[PBE+D3(BJ)] SO6I2 in C2/c, No. 15, free-standing 2D crystal, 2-layer stack: energy of cleavage = 0.25 J/m²
[vdW-DF] ordered WS1.5Se0.5 in Pm, No. 6, free-standing 2D crystal, 1 ML (remark: doubtful): CBM depth below vacuum = 4.43 eV
[DFT-PBE] PbCdSSe in R3m, No. 160: lowest ω_opt(Γ) (< 0 if imaginary) = 28.73 cm-1
[optB88-vdW] Zr4CN3 in Pm-3m, No. 221: near-Fermi-level density of states (DOS, window half-width ≈ 0.4 eV) = 0.289 states/eV per atom
[rev-vdW-DF2] ordered PtS0.6Se1.4 in P3m1, No. 156: near-Fermi-level density of states (DOS, window half-width ≈ 0.4 eV) = 0.272 states/eV per atom
[DFT-r2SCAN] GaAlO3 in R3, No. 146, neutral interstitial oxygen (O_{i}), 40-atom supercell, referenced to the pure elements (remark: doubtful: it includes the strain energy of another functional's geometry): formation energy E_f = 2.32 eV
[DFT-r2SCAN] SnGe2N4 in Pm: conduction-band effective mass = 0.20 m0
[SevenNet-l3i5 (machine-learned potential)] wolframite InTaO4 in P2/c: V/N = 12.5 Å³/atom [measured: volume 11.98 Å³/atom (diffraction)]
[DFT (LDA)] B31 manganese monophosphide(001) slab, 8.8 Å thick film: near-Fermi-level density of states (DOS, window half-width ≈ 0.2 eV) = 0.743 states/eV per atom, spin polarization near the Fermi level = -22.42 %, largest local spin magnetic moment μ_spin = 2.216 μB
[DFT-PBE] GaSc3SeTe5 in Pm: average distance from Sc to its 6 nearest neighbors = 2.895 Å
[DFT-PBE] ordered MgSi0.5Ge0.5O3 in Cm, No. 8, neutral magnesium vacancy defect (v_{Mg}) (6-fold site), 30-atom supercell, referenced to the pure elements: formation energy E_f = 7.96 eV
[MACE-MPA-0 (machine-learned potential)] CuGaSeTe in Cc, No. 9: lowest ω_opt(Γ) (< 0 if imaginary) = 60.99 cm-1
[DFT-PBE] MgZn2O3 in R3, neutral O vacancy (site 1 of 4), 24-atom cell, from the pure elements (remark: doubtful: it includes the strain energy of another functional's geometry): formation energy E_f = 4.03 eV
[PW91] Al2Cu, slab model of the (101) surface, thickness ≈ 10 Å, Pt substituted for the outermost Cu (remark: doubtful): near-Fermi-level density of states (DOS, window half-width ≈ 0.2 eV) = 0.359 states/eV per atom
[DFT-PBE] ordered Sn0.5Ge0.5O2(010) slab in Cmmm, No. 65, 10.0 Å thick film: ionization potential (IP) = 7.16 eV
[DFT-PBEsol] ordered Ba0.5Ca0.5Ga2O4 in Imm2, No. 44, oxygen-site chlorine (Cl_{O}) (site 1 of 3), x_Cl = 6.25%: unit cell dimension a = 8.333 Å, unit-cell parameter b = 9.299 Å, c = 5.287 Å, mean distance between the dopant and its 2 nearest neighbours = 2.350 Å, relative change in volume per atom = 5.661 %
[DFT-PBE] β-NaFeO2-type magnesium silicon nitride(100) slab, 5.3 Å thick film: surface energy per unit area = 1.68 J/m²
[DFT (LDA)] SnGe2SeTe2(11-20) slab in P3m1, No. 156, 6.2 Å thick film: surface energy per unit area = 0.53 J/m²
[DFT-PBEsol] epsilon-iron monosilicide(001) slab, 11.2 Å thick film (remark: doubtful): vacuum work function = 4.64 eV
[DFT-PBEsol] HfZr2N3(010) slab in C2/m, No. 12, 9.6 Å thick film: avg. NN distance rNN = 2.184 Å, vertical distance between the film's topmost and bottommost nuclei = 7.870 Å, minimum nearest-neighbour distance = 2.116 Å
[DFT-PBEsol] hexagonal tantalum disilicide: V/N = 14.3 Å³/atom [measured: volume 14.47 Å³/atom (diffraction)]
[DFT-PBEsol] Ge2SiN4 in Cc, No. 9, neutral interstitial nitrogen (N_{i}), simulation box of 28 atoms: greatest distance moved by any host atom = 0.898 Å
[DFT-PBE] ordered PbZr0.5Ti0.5O3 in Amm2, No. 38: unit cell dimension a = 4.014 Å, unit-cell parameter b = 8.008 Å, c = 8.928 Å, density = 7.516 g/cm3, avg. NN distance rNN = 2.033 Å, minimum nearest-neighbour distance = 1.752 Å
[DFT-PBE] chalcopyrite cadmium tin diarsenide (remark: doubtful: it includes the strain energy of another functional's geometry): enthalpy of formation = -0.13 eV per atom [measured: formation enthalpy -60.7 kJ/mol]
[DFT-PBE] HfNb2Zr3C3N3 in P31m: unit cell dimension a = 5.495 Å, c = 5.488 Å, density = 8.286 g/cm3, avg. NN distance rNN = 2.254 Å, minimum nearest-neighbour distance = 2.215 Å
[r2SCAN+D4] Ga5NP3As in Imm2, No. 44: enthalpy of formation = -0.40 eV per atom
[DFT-PBEsol] alpha-quartz GeO2 in P3221, Al substituting for Ge, 16.7% Al: unit cell dimension a = 5.006 Å, c = 5.716 Å, mean distance between the dopant and its 4 nearest neighbours = 1.765 Å, relative change in volume per atom = 1.536 %
[DFT-r2SCAN] ordered Ge0.5Si0.5O2(100) slab in Cmmm, No. 65, 6.1 Å thick film: surface energy per unit area = 1.11 J/m²
[PBEsol+D3(BJ)] Be3CdS2Te2 in R3m, No. 160, neutral tellurium vacancy defect (v_{Te}) (site 2 of 2), 32-atom supercell, referenced to the pure elements (remark: doubtful: it includes the strain energy of another functional's geometry): formation energy E_f = 4.78 eV
[DFT-PBEsol] Sc2PtZn(110) slab in Fm-3m, No. 225, 9.3 Å thick film: vacuum work function = 3.71 eV
[HSE06@PBE] 3R-tungsten disulphide in R3m, No. 160, free-standing 2D crystal, 2-layer stack (remark: doubtful): CBM depth below vacuum = 3.51 eV
[DFT-PBE] Ta2Ga3 in P4/m, No. 83, gallium-site indium (In_{Ga}) (next to 4 Ga and 8 Ta), 1-in-18 replacement: near-Fermi-level density of states (DOS, window half-width ≈ 0.4 eV) = 0.467 states/eV per atom